TaNb6Au (Pm-3) | BEEF-vdW (remark: doubtful: the average over energy may be far from the value at the Fermi level itself, and can even change the other way) | mean density of states in a window of roughly ±0.2 eV centred on E_F: 1.386 states/eV per atom
SnAgAu (F-43m, cubic) | r2SCAN meta-GGA | K_0: 85 GPa
CaCdAsH (P63mc) | GLLB-SC | calculated minimum vertical band gap: 2.180 eV
ZrHf₃N (Pm-3m, cubic) | r2SCAN meta-GGA | mean density of states in a window of roughly ±0.2 eV centred on E_F: 0.795 states/eV per atom | directionally averaged bare plasma frequency: 4.255 eV | mean ρ_0 × λ over crystal directions: 11.25 10⁻¹⁶ Ω m²
Hf2GaN (R-3m) | HSE06 hybrid DFT | cell volume per atom: 15.4 Å3/atom
NiMo₃Ta₂ (R-3m, rhombohedral) | DFT-LDA | mean density of states in a window of roughly ±0.2 eV centred on E_F: 1.216 states/eV per atom
CsCl-type ruthenium monoaluminide, -0.75% biaxial strain in the (110) plane | GGA-PBEsol | cell volume per atom: 13.0 Å3/atom [lab value: unstrained RuAl (Pm-3m): volume = 13.39 Å³/atom (diffraction)]
TiSiC2 (P3m1), -2% uniaxial strain along [0001] | r2SCAN meta-GGA | cell volume per atom: 11.6 Å3/atom
Hg₂Mn₅S₆Se (Imm2, orthorhombic) | PET-OMat-S (machine-learned potential) (remark: not the ground state) | K_0: 54 GPa
calcium ferrite-type strontium indium oxide, -3% biaxial strain in the (010) plane, other dimensions held | GGA-PBEsol | mean biaxial stress (tension positive): -10.66 GPa
MgZr2C (P63/mmc) | DFT-LDA | mean density of states in a window of roughly ±0.2 eV centred on E_F: 0.786 states/eV per atom
delafossite silver aluminum oxide (R-3m, rhombohedral) | GGA-PBEsol | ΔH_f: -2.02 eV per atom